Compound & Space group & Case & Functional & Remark & Result & measured \\
\hline
ordered GaTe0.5S2.5 & P1 & - & GGA-PBEsol & doubtful: two programs disagree under PBEsol & mean atomic volume 25 Å³ per atom & - \\
andalusite (Al2SiO5) & - & Li_Si center, substitution level 1/4 & HSE & - & substitution energy 10.7 eV & - \\
Nb4AlSiC2 & P-6m2 & - & r2SCAN+SOC & - & density of states N(E) averaged over approximately EF ± 0.4 eV 0.361 states/eV per atom & - \\
LaRhGa (11-20) surface & P63/mmc & 6.5 Å thick layer & GGA-PBEsol & doubtful: the cell's symmetry or starting geometry may have kept it from a lower structure & density of states N(E) averaged over approximately EF ± 0.2 eV 0.947 states/eV per atom & - \\
tetragonal AgTaO3 (100) surface & - & 11.0 Å thick layer & r2SCAN+rVV10 & doubtful: it includes the strain energy of another functional's geometry & surface energy γ 1.3 J m-2 & - \\
CuBC4N4 & P-43m & Au substituting for Cu, 1 in 4 & GGA-PBEsol & - & calculated largest gap near EF 2.840 eV; calculated E_gap (HOMO-LUMO) 2.840 eV & - \\
PdPt2NiGe2 (11-20) surface & P3m1 & 8.0 Å thick layer & r²SCAN & - & surface energy γ 1.5 J m-2 & - \\
Pd3CuSe6 & R3 & Cl_Se center (site 1 of 2), substitution level 1/24 & TM & - & density of states N(E) averaged over approximately EF ± 0.4 eV 0.460 states/eV per atom & - \\
Zr3C & - & (11-20) thin film, around 8 Å in thickness & r²SCAN & - & workfunction 3.1 eV & - \\
ordered InTe0.5Se0.5 & Cm & 2D slab, 4 layers thick & HSE06+D3 & - & mean NN distance 2.722 Å; thickness d from the bottommost to the topmost atom 19.30 Å; average interlayer distance d 5.290 Å & - \\
Ba2CdB2O6 & - & (100) thin film, approx. thickness 8 Å, Pb instead of the outermost Ba & HSE & - & calculated band gap 3.9 eV & - \\
Ti3Ga & Pmmn & - & PET-OMat-S (machine-learned potential) & - & mean atomic volume 16 Å³ per atom & Ti3Ga (P63/mmc): volume = 16.54 Å³/atom (diffraction) \\